Calculated properties

formula; space group; case; experimental value; functional; remark; result
molybdenum tungsten nitride (MoW2N3); I4/mmm; -; -; DFT-LDA; -; density of states within about 0.2 eV of the Fermi level 0.306 states/eV per atom
HgSnAsBi; R3m; at 4 GPa; -; DFT (PBE); -; density of states within about 0.2 eV of the Fermi level 0.426 states/eV per atom
TaWCN; Pmn21; -; -; DFT-LDA; -; density of states within about 0.2 eV of the Fermi level 0.099 states/eV per atom
intermetallic GdYBi2; R-3m; on the lattice of GdYSb2; -; DFT (PBE); doubtful: the average over energy may be far from the value at the Fermi level itself, and can even change the other way; "density of states within about 0.2 eV of the Fermi level 0.180 states/eV per atom; mean Fermi velocity 5.341 10⁵ m/s; spin polarisation near the Fermi level -7.41 %"
B11 ZrAg; P4/nmm; -0.5% biaxial strain in the (100) plane; -; r2SCAN+rVV10; -; "density of states within about 0.2 eV of the Fermi level 0.539 states/eV per atom; mean Fermi velocity 5.015 10⁵ m/s"
Hf5C2N3; R-3m; -; -; DFT (r2SCAN); -; density of states within about 0.2 eV of the Fermi level 0.213 states/eV per atom
WC-type zirconium monotelluride; -; +1.5% biaxial strain in the (0001) plane; -; DFT-LDA; doubtful; density of states within about 0.2 eV of the Fermi level 0.169 states/eV per atom
tin telluride; P-6m2; -; -; DFT (r2SCAN); -; "density of states within about 0.2 eV of the Fermi level 0.358 states/eV per atom; mean Fermi velocity 6.725 10⁵ m/s"
chromium tantalum telluride (CrTaTe4); -; two-dimensional (2D) nanosheet; -; WC; -; "density of states within about 0.2 eV of the Fermi level 0.353 states/eV per atom; spin polarisation near the Fermi level -32.17 %; largest spin moment on one atom 2.497 μB"
zirconium titanium niobium nitride (ZrTiNbN3); Imm2; -; -; DFT (PBEsol); -; density of states within about 0.2 eV of the Fermi level 0.391 states/eV per atom
intermetallic Mo3Fe3Sn2; Amm2; -; -; DFT (PBEsol); -; "density of states within about 0.2 eV of the Fermi level 0.639 states/eV per atom; spin polarisation near the Fermi level 1.42 %; largest spin moment on one atom 2.242 μB"
L12-ordered Fe3Pt; -; -2% uniaxial strain along [001]; unstrained Fe3Pt (Pm-3m): ordered moment = 2.7 μB (for Fe); DFT-LDA; -; "density of states within about 0.2 eV of the Fermi level 1.384 states/eV per atom; spin polarisation near the Fermi level -12.57 %; largest spin moment on one atom 2.380 μB"
lithium niobate-type TiFeO3; -; -; -; DFT (PBEsol); -; density of states within about 0.2 eV of the Fermi level 0.503 states/eV per atom
Hf4W2BN; P-3m1; -; -; DFT (r2SCAN); -; density of states within about 0.2 eV of the Fermi level 0.986 states/eV per atom
indium telluride (In3Te4); R-3m; -; -; vdW-DF-cx; -; density of states within about 0.2 eV of the Fermi level 0.242 states/eV per atom
intermetallic Zr2Cd; I4/mmm; on the lattice of Zr2Ag; -; DFT (PBE); -; "density of states within about 0.2 eV of the Fermi level 1.147 states/eV per atom; mean Fermi velocity 3.147 10⁵ m/s"